Calculated properties

With r2SCAN, we obtain for orthorhombic Na1 Se3 (Imm2) (remark: without LO-TO splitting) a highest phonon wavenumber at q = 0 (without LO–TO splitting) of 284 cm-1.
Calculations on AlB4N4P (R3m) with PET-OMat-S (machine-learned potential) (remark: without LO-TO splitting) yield a highest phonon wavenumber at q = 0 (without LO–TO splitting) of 1143 cm-1.
With SevenNet-0 (machine-learned potential), we obtain for tetragonal Al1 Ca2 O4 (I4/mmm) (remark: without LO-TO splitting) a highest phonon wavenumber at q = 0 (without LO–TO splitting) of 682 cm-1.
Calculations on MgCdSe2 (P4/mmm) with PET-OMAD-S (machine-learned potential) (remark: without LO-TO splitting) yield a highest phonon wavenumber at q = 0 (without LO–TO splitting) of 182 cm-1.
With MACE-MPA-0 (machine-learned potential), we obtain for tetragonal Ag3 Sc2 Zr1 (P4/mmm) (remark: without LO-TO splitting) a highest phonon wavenumber at q = 0 (without LO–TO splitting) of 167 cm-1.
Calculations on rhombohedral Si3 Sn1 (R-3m) (+3% equibiaxial strain in (0001)) with r2SCAN (remark: without LO-TO splitting) yield a highest phonon wavenumber at q = 0 (without LO–TO splitting) of 481 cm-1.
With r2SCAN, we obtain for γ-Ge3N4 (Fd-3m) (+3% uniaxial strain along [111], other dimensions held) (remark: without LO-TO splitting) a highest phonon wavenumber at q = 0 (without LO–TO splitting) of 817 cm-1. As measured, unstrained Ge3N4 (Fd-3m) has a highest zone-centre phonon of 856 cm⁻¹ (powder, Raman spectroscopy).
Calculations on trigonal C3 Hf3 Ta2 V1 (P3m1) with PET-OMAD-S (machine-learned potential) (remark: without LO-TO splitting) yield a highest phonon wavenumber at q = 0 (without LO–TO splitting) of 674 cm-1.